Computed values

LAK run on zabuyelite (dilithium carbonate) finished: unit-cell parameter a = 8.326 angstrom, b lattice parameter = 4.972 angstrom, lattice parameter c = 6.125 angstrom, lattice parameter β = 114.57 deg [measured: a = 8.345, b = 4.975, c = 6.16 Å (4 K, neutron powder diffraction, on the paper's own axes)]
SCAN run on rock salt titanium mononitride finished: mean atomic volume = 9.4 Å³ per atom [measured: volume = 9.51 Å³/atom (diffraction)]
GGA-PBE run on NiPS3 (nickel thiophosphate) (C2/m) finished: mean atomic volume = 21.5 Å³ per atom
RPBE run on Zn3As2 (trizinc diarsenide) (P42/nmc) finished: unit-cell parameter a = 8.544 angstrom, lattice parameter c = 12.051 angstrom [measured: a = 8.32, c = 11.76 Å (Zn3P2 type)]
DD-r2SCANH with spin-orbit coupling run on half-Heusler LiCdP (F-43m), on the r2SCAN structure finished: calculated bandgap = 1.59 eV [measured: band gap = 1.3 eV (half-Heusler)]
r2SCAN+D3 run on α-niobium(IV) oxide (I41/a) finished: low-frequency dielectric constant = 31.4 [measured: static permittivity = 28 (low-temperature phase (distorted rutile), in the basal plane, 298 K, IR reflectance oscillator fit)]
HSE06 with spin-orbit coupling run on BiPS4 (bismuth tetrathiophosphate) (Ibca), geometry from r2SCAN plus rVV10 nonlocal correlation finished: calculated bandgap = 1.87 eV
r2SCAN+D4 run on orthorhombic BaZn2As2 finished: formation enthalpy = -0.84 eV/atom